{"compound": "C3 N1 Zr4", "space_group": "Pm-3m", "method": "r²SCAN", "formation energy [eV/atom]": -1.33}
{"compound": "WCr3O8", "space_group": "Cmmm", "system": "neutral O vacancy (site 1 of 3), 24-atom cell", "method": "GGA-PBEsol", "mean outward shift of the defect site's first shell of neighbours [Å]": 0.100, "largest shift of a host atom [Å]": 0.162}
{"compound": "Ge1 N2 O1 Si1 (010) surface", "space_group": "Cc", "system": "11.2 Å slab", "method": "revPBE", "ionization energy [eV]": 6.45}
{"compound": "ordered Zr0.5Ti0.5Cu (110) surface", "space_group": "P4/mmm", "system": "4.4 Å slab", "method": "GGA-PBE", "net magnetic moment [μB/atom]": 0.38}
{"compound": "Zr2Ti3", "space_group": "Cm", "system": "neutral Zr-on-Ti antisite (site 4 of 6), 30-atom cell, Ti-rich", "method": "GGA-PBEsol", "formation energy [eV]": -0.05}
{"compound": "ordered W0.5Mo0.5Te2", "space_group": "Pm", "system": "two-dimensional (2D) nanosheet, 2 monolayers", "method": "LDA", "work function [eV]": 4.69}
{"compound": "As1 Ga3 P2 (11-20) surface", "space_group": "P3m1", "system": "7.8 Å slab", "method": "r²SCAN", "electron affinity [eV]": 4.09}
{"compound": "ordered TaAs0.5P0.5", "space_group": "Pc", "method": "r²SCAN+D3(BJ)", "bulk modulus [GPa]": 207}
{"compound": "ordered Sn0.25Si0.75C", "space_group": "P-43m", "system": "Al-for-Sn substitution, 1 out of 8", "method": "r²SCAN", "lattice constant a [Å]": 4.512, "mean distance from the doped site to its 4 nearest neighbours [Å]": 1.992, "change in volume per atom [%]": -0.885}
{"compound": "Hf1 O8 Si2 Zr1", "space_group": "I-4", "system": "Ga-for-Si substitution (site 1 of 2), 1 out of 4", "method": "MACE-MPA-0 (machine-learned potential)", "substitution energy [eV]": 4.30}
{"compound": "MgMnO2 (magnesium manganese oxide)", "space_group": "C2/m", "system": "neutral vacant Mn site, periodic cell with 32 atoms", "method": "r²SCAN", "net spin moment of the cell [μB]": 7, "largest spin moment on one atom [μB]": 4.491}
{"compound": "C1 Hf2 S1", "space_group": "R-3m", "system": "neutral Hf-on-S antisite defect, 28 atoms per supercell, pure elements as reference", "method": "PET-MAD-S 1.6 (machine-learned potential)", "formation energy [eV]": 8.86}
{"compound": "ordered Mg0.6Zn0.4O (110) surface", "space_group": "I4/mmm", "system": "6.4 Å slab", "method": "MACE-MPA-0 (machine-learned potential)", "surface energy [J/m2]": 0.73}
{"compound": "ordered Ta0.5Nb0.5P", "space_group": "Imm2", "system": "neutral native P interstitial, periodic cell with 32 atoms", "method": "optB88-vdW", "density of states within about 0.4 eV of the Fermi level [states/eV per atom]": 0.334}
{"compound": "Cs2GeCl6", "space_group": "Fm-3m", "system": "neutral Cs interstitial, 36-atom cell, from the pure elements", "method": "r²SCAN+rVV10", "remark": "doubtful: it includes the strain energy of another functional's geometry", "formation energy [eV]": 0.01}
{"compound": "ordered Si0.5Ge0.3Sn0.2", "space_group": "R3m", "method": "PET-OMAD-S (machine-learned potential)", "bulk modulus [GPa]": 67}
{"compound": "NaBO2", "space_group": "P21/c", "method": "GGA-PBEsol", "volume [Å³/atom]": 13.1, "lab value": "NaBO2 (R-3c): volume 11.08 Å³/atom (diffraction)"}
{"compound": "1T-TiSe2", "space_group": "P-3m1", "system": "sheet, 1 layer", "method": "LDA (VWN)", "density of states within about 0.2 eV of the Fermi level [states/eV per atom]": 0.333}
{"compound": "In2S3 (indium sulfide)", "space_group": "R-3c", "method": "PET-OMat-S (machine-learned potential)", "formation energy [eV/atom]": -0.53, "lab value": "In2S3 (I41/amd): formation enthalpy -356 kJ/mol"}
{"compound": "F12 Mn1 Sb2", "space_group": "P-1", "system": "two-dimensional (2D) nanosheet, layer count 1", "method": "LDA", "largest spin moment on one atom [μB]": 4.829}
{"compound": "TiGe2O6", "space_group": "C2", "system": "(001) surface, 17.6 Å film", "method": "GGA-PBE", "mean distance to the nearest neighbour [Å]": 1.766, "distance between the film's outermost nuclei [Å]": 14.86, "shortest distance between two atoms [Å]": 1.752}
{"compound": "α-Zr", "system": "neutral interstitial N, 36 atoms per supercell, pure elements as reference", "method": "LAK", "remark": "doubtful: it includes the strain energy of another functional's geometry", "formation energy [eV]": -3.93}
{"compound": "W", "system": "(001) thin film, ca. 8 Å thick, outermost tungsten exchanged for silver", "method": "GGA-PBEsol", "density of states within about 0.2 eV of the Fermi level [states/eV per atom]": 0.903}
{"compound": "TiPtSi2 (titanium platinum silicide)", "system": "(010) thin film, about 13 Å thick, orientation given in the ordered crystal's axes, with iridium in place of the outermost platinum", "method": "LDA", "work function [eV]": 5.01}